DFT results

Within revPBE, tungsten(VI) oxytetrafluoride (WOF4) (P-1) (remark: it relaxed far from the starting structure) is found to have a cell volume per atom of 28.3 Å³ per atom. In experiments on WOF4 (C2/m), the volume is 14.86 Å³/atom (diffraction).
fluorite uranous oxide was studied in PBE, where its cell volume per atom equals 13.3 Å³ per atom. In the lab, UO2 (Fm-3m) shows a volume of 13.63 Å³/atom (diffraction).